DFT results

CdSnO3 (P21/m), -2.25% uniaxial strain along [010] by HSE12 → computed direct band gap 2.911 eV [experiment: unstrained CdSnO3 (Pnma): optical gap = 3.0 eV (at an unstated temperature)]
ZrTaTi2Ge2 (P4mm) by r2SCAN-L → density of states within about 0.2 eV of the Fermi energy 0.722 states/eV per atom
MnGa2Al6 (P-62m, no. 189) by AM05 (remark: doubtful) → density of states within about 0.2 eV of the Fermi energy 0.329 states/eV per atom
Lu4O (Pm-3m, no. 221) by r2SCAN → density 10.74 g cm⁻³, average distance from each atom to its closest neighbor 2.600 Å, a 4.802 Å, average distance from the Lu site to the atoms in its nearest-neighbour shell 3.064 Å
SbGaTe3 (P2_1/m, no. 11) by rVV10 → cell volume per atom 34.0 Å^3/atom
YGaN2 (P-4m2) by r2SCAN → directional harmonic mean hole mass ⟨1/mh*⟩⁻¹ 1.414 m0
MnSn4 (Fmmm, no. 69) by HSE06 → magnetic moment 0.00 μB per atom
Mg2SSe (R-3m, no. 166), +0.5% biaxial strain in the (0001) plane by r2SCAN → cell volume per atom 19.1 Å^3/atom
NbP2 (C2/m), +2.4% uniaxial strain along [010] by PBEsol → total energy per atom referenced to zero strain 6.611 meV per atom, longitudinal stress in uniaxial tension (+) or compression (−) 5.486 GPa
Ga2AlNP2 (Imm2, no. 44), -2% biaxial strain in the (001) plane by N12 → computed direct band gap 0.327 eV
Mg5Zn (P-62m, no. 189) by r2SCAN → a 5.374 Å, cell length c 4.959 Å, density 2.502 g cm⁻³, average distance from each atom to its closest neighbor 3.025 Å
YPd (Cmcm) by PBEsol → min. optical phonon freq. at Γ (imag. as negative) 93.61 1/cm
Ca4TeSeF4 (Cmmm, no. 65) by LDA (remark: doubtful) → electron effective mass 1.50 m0
HgF (I4/mmm, no. 139) by LDA → min. optical phonon freq. at Γ (imag. as negative) 26.98 1/cm
MgHgSe2 (I-42d, no. 122), +2% uniaxial strain along [001], other dimensions held by LDA (remark: without LO-TO splitting) → highest phonon wavenumber at q = 0 (without LO–TO splitting) 298 1/cm
KBa2BiO (P4/mmm, no. 123) by MACE-MPA-0 (machine-learned potential) → bulk modulus K 38 GPa
Bi3Tl3Se2STe3 (Cm) by PET-OMat-S (machine-learned potential) → ΔEf -0.37 eV per atom
Sr2Sc2InGa (Imma) by PET-MAD-S 1.6 (machine-learned potential) → ΔEf -0.48 eV per atom
WNi2 (Cmcm, no. 63) by HSE06 → min. optical phonon freq. at Γ (imag. as negative) 123.4 1/cm
chalcostibite CuSbS2 (Pnma), +1.2% biaxial strain in the (100) plane by PBEsol → computed direct band gap 0.828 eV [experiment: unstrained CuSbS2 (orthorhombic chalcostibite, Pnma): smallest direct gap = 1.41 eV (powder, UV-VIS-NIR diffuse reflectance)]
Cd2P2O7 (C2/m, no. 12), on the lattice of Co2P2O7 by HSE06 → computed direct band gap 6.409 eV
MgLa2GeO6 (C2/m) by r2SCAN → ε(0) 24.3
BAl4As4Sb (I-4m2, no. 119), +3% shear strain between [100] and [001] by LDA → total energy per atom referenced to zero strain 3.196 meV per atom, shear stress 1.588 GPa
Al3BN2As2 (P3m1) by r2SCAN → cell volume per atom 14.0 Å^3/atom
ScAgS2 (P-42_1m, no. 113) by HSE06 → cell volume per atom 19.4 Å^3/atom
Ag2CdGeSe2Te2 (C2, no. 5), -1% uniaxial strain along [010] by PET-MAD-S 1.6 (machine-learned potential) (remark: without LO-TO splitting) → highest phonon wavenumber at q = 0 (without LO–TO splitting) 246 1/cm
Li2SnGeSe3S (Cm, no. 8), +1.6% biaxial strain in the (100) plane by PBE0 → computed band gap 2.91 eV
LaFBr2 (P6_3/mmc, no. 194), -0.75% uniaxial strain along [11-20] by r2SCAN+D3(BJ) → min. optical phonon freq. at Γ (imag. as negative) 17.33 1/cm
CaY2Cu2Au (I4mm, no. 107), on the lattice of CaY2Pt2Au by PBEsol → computed band gap 0.00 eV
SrTiSb (I4/mmm, no. 139), -0.5% biaxial strain in the (110) plane by r2SCAN → cell volume per atom 27.5 Å^3/atom
Al4SnO8 (C2/m) by MACE-MPA-0 (machine-learned potential) → cell volume per atom 10.9 Å^3/atom
BaMg2As2 (Fddd, no. 70) by HSE06 → computed band gap 1.45 eV